* BiSbI6, sheet, +2% uniaxial strain along a shortest lattice vector: LDA calculated smallest direct gap 2.346 eV
* ZrVSiN in R3m: r2SCAN enthalpy of formation -0.8 eV per atom
* SmRuSi in P4/nmm, +2.4% biaxial strain in the (001) plane, other dimensions held: LDA (VWN) density of states N(E) averaged over approximately E_F ± 0.2 eV 4.612 states/eV per atom, spin polarization near E_F 92.98 %, largest local spin magnetic moment μ_spin 5.647 μB
* CuGaSSe in Cc, -2.4% (100) biaxial strain: r2SCAN calculated E_gap 0.8 eV [experimental value: unstrained CuGaSSe (I-42d): band gap = 2.08 eV (experimental value quoted from Samanta)]
* Ga4Al2P3Sb3 in P-4m2, P-4m2 order with 22% unlike pairs: MACE-MPA-0+D3(BJ) (machine-learned potential) average volume per atom 24 Å³/atom
* Ba2CoSi2O7 in P-421m, AFM, alternating (100) planes: r2SCAN calculated E_gap 2.1 eV
* Zn2HfGeO6 in R3, at 4 GPa: GLLB-SC calculated E_gap 5.5 eV
* HTaO3 in R-3c: HSEsol calculated E_gap 3.8 eV [experimental value: HTaO3 (phase not stated): optical gap = 4.7 eV (powder, described as N-doped, UV-vis diffuse reflectance)]
* AuInI4 in R-3m: LDA (remark: doubtful: it includes the strain energy of another functional's geometry) enthalpy of formation -0.6 eV per atom
* Sn3Se4Te2 in P-3m1: r2SCAN (remark: doubtful: the k-mesh, or the interpolation on it, may be too coarse) density of states N(E) averaged over approximately E_F ± 0.2 eV 0.211 states/eV per atom
* InMnO3 in P63/mmc, -2.4% (0001) biaxial strain: HSE06 (remark: not the ground state) calculated E_gap 0.0 eV
* Na2SeO in P-6m2, at 2.5 GPa: BLYP average volume per atom 19 Å³/atom